Computed values

Crystal  Space group  Case  Method  Result  measured
rhombohedral InGa3AlN5  R3m  +0.8% equibiaxial strain in (0001)  HSE06  computed smallest direct gap 1.969 eV; energy relative to the unstrained cell 1.939 meV/atom; mean in-plane stress, positive in tension 3.209 GPa  -
rhombohedral Cu3VS3Se  R3m  -  DSH  computed smallest direct gap 2.751 eV  -
tetragonal Cu3AgCl4  I-42m  +1.6% biaxial strain in (001), no Poisson relaxation  HSEsol  computed smallest direct gap 2.075 eV; energy relative to the unstrained cell 3.337 meV/atom; mean in-plane stress, positive in tension 1.564 GPa  -
tetragonal SrPbWMoO8  I-4  cell parameters taken from BaSrWMoO8  HSE06  computed smallest direct gap 4.976 eV  -
GaAl3PAs3  Cm  -1.5% biaxial strain in the (010) plane  LMBJ  computed smallest direct gap 2.306 eV  -
cubic calcium metasilicate perovskite  Pm-3m  +1.5% equibiaxial strain in (110)  HSE06  computed smallest direct gap 6.482 eV; energy relative to the unstrained cell 6.999 meV/atom; mean in-plane stress, positive in tension 8.019 GPa  -
monoclinic lithium platinate  C2/m  +2.25% axial strain along [100] at fixed cross-section  B3LYP  computed smallest direct gap 4.069 eV  unstrained Li2PtO3 (C2/m): band gap 2.3 eV (UV-visible reflectance)
rhombohedral Ga3AlAs3Sb  R3m  -  HSE06  computed smallest direct gap 0.644 eV  -
orthorhombic Al5PBi2Sb2  Imm2  -  HSE06  computed smallest direct gap 1.090 eV  -
wurtzite CdS  P63mc  -0.75% uniaxial strain along [1-100]  HISS+SOC  computed smallest direct gap 2.666 eV; energy relative to the unstrained cell 0.250 meV/atom; uniaxial stress, positive in tension -0.415 GPa  unstrained CdS (wurtzite, P63mc): band gap 2.45 eV (direct)
MgZn4S3Te2  Imm2  -2% uniaxial strain along [100]  RS-DDH  computed smallest direct gap 2.143 eV  -
monoclinic Al3BN2P2  Pm  -  HSE06  computed smallest direct gap 0.724 eV  -